First-principles data

| Compound | Symmetry | Case | lab value | Theory | Remark | Result |
|---|---|---|---|---|---|---|
| ordered InP0.5As0.5 | Cm | - | - | r²SCAN | - | E_form -0.4 eV/atom |
| InTaO2 | R-3m | at p = 15 GPa | - | PBEsol | - | volume strain ε_V -18.28 % |
| Lu2Ni12As7 | P-6 | - | - | PBE | - | E_form -0.5 eV/atom |
| wurtzite SiGe | P63mc | -1.5% uniaxial strain along [11-20] | Si0.5Ge0.5 (diamond-type random alloy, Fd-3m): highest zone-centre phonon = 490 cm⁻¹ (film, 300 K, Raman scattering) | GFN1-xTB (tight binding) | without LO-TO splitting | top zone-centre optical mode 340 1/cm |
| ordered Si0.25Ge0.75 | P-6m2 | +2% uniaxial deformation along [1-100], cell otherwise fixed | - | PBEsol | - | average nearest-neighbor distance ⟨d_NN⟩ 2.431 angstrom; d_min(Ge–first shell) 2.437 angstrom; distance from germanium to the furthest atom in its first coordination sphere 2.482 angstrom |
| BaBrI | F-43m | at p = 2 GPa | - | PBEsol | without LO-TO splitting | top zone-centre optical mode 109 1/cm |
| Au3TaS2Te2 | Cmm2 | - | - | MACE-MPA-0 (machine-learned potential) | - | minimum optical phonon frequency ω_min at the Γ point (imaginary modes negative) 15.25 1/cm |
| beta-tin Ge | I41/amd | - | Ge (diamond cubic, Fd-3m): density = 5.35 g/cm³ (given as specific gravity) | PBE | - | volumetric mass density 6.258 g/cm³; average nearest-neighbor distance ⟨d_NN⟩ 2.681 angstrom; length of lattice vector a 5.163 angstrom; unit-cell parameter c 2.892 angstrom; minimum pair distance r_min around Ge sites 2.681 angstrom |
| Sc2AlP3 | P-6m2 | at p = 2.5 GPa | - | r²SCAN | - | near-Fermi-level density of states (DOS, window half-width ≈ 0.2 eV) 0.158 states/eV per atom |
| CoTiO2Br2 | - | 2D sheet, uniaxial strain ε_yy = +1%, y in-plane and ⊥ shortest lattice vector | - | SevenNet-l3i5 (machine-learned potential) | - | E_strain 0.780 meV per atom; uniaxial stress as force per unit width (positive for tension) 1.128 N/m |
| TiNbO4 | P-4m2 | - | - | PBEsol | - | volumetric mass density 5.639 g/cm³; average nearest-neighbor distance ⟨d_NN⟩ 1.961 angstrom; length of lattice vector a 3.449 angstrom; unit-cell parameter c 5.070 angstrom; mean distance d_avg of the 4 nearest atoms from the Ti site 1.963 angstrom |
| ordered W0.5Mo0.5O2 | P-6m2 | (0001) biaxial strain, ε = +2% | - | mBJ | doubtful: the gap is so narrow that the bands may be crossed or inverted | calculated band gap 0.1 eV |
| Li2BiCoO4 | Cm | - | - | r²SCAN | - | largest on-site spin moment 2.770 Bohr magnetons |
| FeRhAl2 | Fm-3m | at the lattice parameters of LiRhAl2 | - | r²SCAN | - | mean magnitude of the group velocity on the Fermi surface 3.734 10⁵ m/s |
| ordered Zr0.25Ti0.75Se2 | P-4m2 | (100) biaxial strain, ε = +1% | - | MS2 | - | near-Fermi-level density of states (DOS, window half-width ≈ 0.4 eV) 0.310 states/eV per atom |
| ScHf3Al12 | P4mm | - | - | PBEsol | - | calculated band gap 0.0 eV |
| SnSSe | C2/m | -2.25% uniaxial strain along [010], other dimensions held | SnSSe (alloy, P-3m1): band gap = 1.59 eV (nanostructure, diffuse reflectance) | HSE06@PBE | - | calculated band gap 1.3 eV |
| In2PbP2 | Cmcm | under uniaxial strain of +0.8% in the [100] direction | - | PBEsol | - | distance from indium to the furthest atom in its first coordination sphere 3.251 angstrom; average transverse strain -0.133 % |
| ordered Ga0.5Al0.5As | Cm | (001) biaxial strain, ε = +1% | - | GFN1-xTB (tight binding) | - | mean atomic volume 23 A^3/atom |
| InGa2AlAs4 | Cm | - | - | LDA | - | mean atomic volume 23 A^3/atom |
| Ti2TaVSi8 | C222 | - | - | r²SCAN | - | near-Fermi-level density of states (DOS, window half-width ≈ 0.4 eV) 0.294 states/eV per atom |
| Zr3CN2 | P-3m1 | (11-20) biaxial strain, ε = +1.5% | - | PBEsol | - | mean atomic volume 12 A^3/atom |
| ScBN2 | Pmmn | on the lattice of AlBN2 | - | rev-vdW-DF2 | - | directional harmonic mean hole mass ⟨1/m_h*⟩⁻¹ 0.740 mₑ |
| TiMoN2 | Cc | - | - | PET-OMat-S (machine-learned potential) | - | minimum optical phonon frequency ω_min at the Γ point (imaginary modes negative) 108.3 1/cm |
| cubic BaTiO3 | Pm-3m | - | BaTiO3 (P4mm): electron mass = 6.5 m_e | WC | - | average electron effective mass 0.56 mₑ |
| Mn3WP2As2 | Pm | +3.6% biaxial strain in the (001) plane, other dimensions held | - | PBEsol | - | calculated band gap 0.0 eV |
| SnGeO4 | P-421m | +4.5% shear strain between [001] and [110] | - | rigid-ion Morse (force field) | - | E_strain 9.442 meV per atom; shear stress σ_s 6.330 GPa |
| Ca2SbBr | P-6m2 | - | - | PET-OMat-S (machine-learned potential) | - | mean atomic volume 38 A^3/atom |
| FeSe | Fm-3m | - | FeSe (tetragonal, P4/nmm): bulk modulus = 30 GPa (high-pressure X-ray diffraction) | PET-OMat-S (machine-learned potential) | not the ground state | bulk modulus 110 GPa |
| Ni3TeO6 | R3 | (0001) biaxial strain, ε = +1% | unstrained Ni3TeO6 (R3): a = 5.106, c = 13.762 Å (295 K, X-ray powder diffraction) | PBEsol | - | length of lattice vector a 5.119 angstrom; unit-cell parameter c 13.60 angstrom; volumetric mass density 6.452 g/cm³; average nearest-neighbor distance ⟨d_NN⟩ 1.996 angstrom; d_min(Ni–first shell) 2.005 angstrom; distance from nickel to the furthest atom in its first coordination sphere 2.127 angstrom |
| CdHfO3 | Cm | - | - | SevenNet-0 (machine-learned potential) | - | E_form -2.5 eV/atom |
| SnVS4 | - | 2D sheet | - | PBEsol | - | near-Fermi-level density of states (DOS, window half-width ≈ 0.2 eV) 0.427 states/eV per atom; spin polarisation near the Fermi level 64.39 %; largest on-site spin moment 0.734 Bohr magnetons |